PBE+D3(BJ) gives GaNaSSe (R3m, no. 160) a mean atomic volume of 23.5 A^3/atom. GGA-PBE gives ZnCdTe2 (P-4m2, no. 115) (remark: without LO-TO splitting) a highest Γ-point phonon frequency of 159 1/cm. PBE+D3(BJ) gives Al5As2Sb3 (I-4m2) (remark: without LO-TO splitting) a highest Γ-point phonon frequency of 361 1/cm. GGA-PBE gives MoW3 (R-3m, no. 166) (biaxially strained by +1% in the (0001) plane) a N(E) within ~0.2 eV of E_F of 0.499 states/eV per atom, an average band velocity magnitude at E_F of 7.561 10⁵ m/s, a ΔE vs. the undeformed cell of 4.881 meV/atom and an avg. in-plane stress (+ = tension) of 5.012 GPa. GGA-PBEsol gives Hf4AgZnAl6 (C2/m) (+4.5% shear strain between [010] and [100]) an average distance from each atom to its closest neighbor of 2.723 Å, a minimum distance from Hf to its nearest neighbors of 3.004 Å and a longest Hf–neighbour distance in the first coordination sphere of 3.294 Å. GLLB-SC predicts that Sn2ZrS3Se3 (Cm, no. 8) has a hole effective mass (harmonic mean over directions) of 0.459 mₑ. GGA-PBE predicts that a nanosheet of SnHfSe2Te2 (+1.2% in-plane biaxial strain) has a ΔE vs. the undeformed cell of 2.368 meV/atom and an avg. in-plane σ_2D (tension > 0) of 0.726 N/m. GGA-PBE gives zinc-blende ZnS an arithmetic mean of the Voigt and Reuss shear moduli of 33.28 GPa, a Hill-averaged Young's modulus of 86.24 GPa, an elastic constant C11 of 97.60 GPa, an elastic constant C12 of 56.68 GPa and an elastic constant C44 of 46.11 GPa. When it is measured, the shear modulus is 33 GPa (cubic, 293 K, polycrystal average from single-crystal data), the Young's modulus is 75 GPa (zincblende), the C11 is 103.2 GPa (cubic, single crystal), the C12 is 62.7 GPa (zinc blende) and the C44 is 43.6 GPa (cubic, single crystal). PBE+D3(BJ) gives BaSrO20 (P422) (+2% uniaxial strain along [110]) (remark: doubtful) a minimum distance from O to its nearest neighbors of 1.232 Å. PBE+D3(BJ) predicts that InGaS2 (P-6m2) (-1% biaxial strain in the (0001) plane) has a hole effective mass (harmonic mean over directions) of 0.380 mₑ, a ΔE vs. the undeformed cell of 1.888 meV/atom and an avg. in-plane stress (+ = tension) of -1.133 GPa. GGA-PBEsol gives SnZnO3 (C2/m, no. 12) (uniaxial strain ∥ [010]: +1.2%) a longest O–neighbour distance in the first coordination sphere of 2.209 Å and an average strain perpendicular to the loading direction of -0.384 %. HSE06@PBE gives a nanosheet of Al2TeSe a calculated lowest direct bandgap of 2.688 eV. GGA-PBEsol predicts that SnRuSr2O6 (C2/m, no. 12) (uniaxial strain ∥ [100]: +0.5%) has a mean atomic volume of 12.7 A^3/atom. PW91 gives face-centered cubic Ir a mean atomic volume of 14.6 A^3/atom. In the lab, it shows a volume of 14.15 Å³/atom (diffraction). WC+SOC gives In2Pt8Te (P4/mmm, no. 123) (biaxially strained by -4.5% in the (001) plane) a N(E) within ~0.4 eV of E_F of 0.491 states/eV per atom. PBE+D3(BJ) predicts that AgNaO (P-43m, no. 215) has a N(E) within ~0.4 eV of E_F of 0.125 states/eV per atom.